Calculated properties

Q: What does LDA give for the (101̄0) surface of sudburyite (palladium monoantimonide) (d_slab = 10.6 Å)?
A: The computed VBM–CBM gap is 0.00 eV.
As measured, bulk PdSb (B8_1, P63/mmc) has a band gap of 0 eV (a metal, no gap).

Q: What does rSCAN give for the BaCdAsF (100) surface (P4/nmm) (d_slab = 4.4 Å)?
A: The computed VBM–CBM gap is 1.05 eV.

Q: What does PBEsol give for the rutile-type rhodium(IV) oxide (001) surface (d_slab = 4.7 Å)?
A: The computed VBM–CBM gap is 0.00 eV.

Q: What does LDA give for the cadmium orthostannate (010) surface (Pbam) (d_slab = 10.0 Å)?
A: The computed VBM–CBM gap is 0.66 eV.

Task: estimate the PBE result for the C14 zirconium dialuminide (101̄0) surface (P6₃/mmc) (d_slab = 4.6 Å).
Answer: computed VBM–CBM gap 0.00 eV
As measured, bulk ZrAl2 (P63/mmc) has a band gap of 0 eV (a metal, no gap).

Task: estimate the optB88-vdW result for the NbRu₂Al (110) surface (Fm3̄m) (d_slab = 4.3 Å).
Answer: computed VBM–CBM gap 0.00 eV

Q: What does LDA give for a two-dimensional (2D) nanosheet of MoSTe (R3m) (2-layer slab) (remark: doubtful: the gap is so narrow that the bands may be crossed or inverted)?
A: The computed VBM–CBM gap is 0.13 eV.

Task: estimate the PBEsol result for ordered Zr₀.₅Ti₀.₅O₂ (I4₁/a).
Answer: computed VBM–CBM gap 3.17 eV
Experiment gives Zr0.5Ti0.5O2 (alloy, Pbcn) a band gap of 3.65 eV (diffuse reflectance at room temperature).

Task: estimate the LDA result for the (110) surface of TiMoN (I41md) (7.4 Å film).
Answer: computed VBM–CBM gap 0.00 eV

Q: What does HSE06+D3(BJ) give for the indium gallium zinc oxide (112̄0) surface (R3m) (d_slab = 8.2 Å)?
A: The computed VBM–CBM gap is 3.04 eV.
As measured, bulk InGaZnO4 (R-3m) has a band gap of 3.27 eV (powder, optical gap).

Q: What does PBE0@PBE give for a (11-20) film of GeTe (about 13 Å thick, with Cd for the outermost Ge)?
A: The computed VBM–CBM gap is 1.49 eV.

Task: estimate the PW91 result for ordered Na₀.₂₅Li₀.₇₅H (Pm3̄m).
Answer: computed VBM–CBM gap 3.54 eV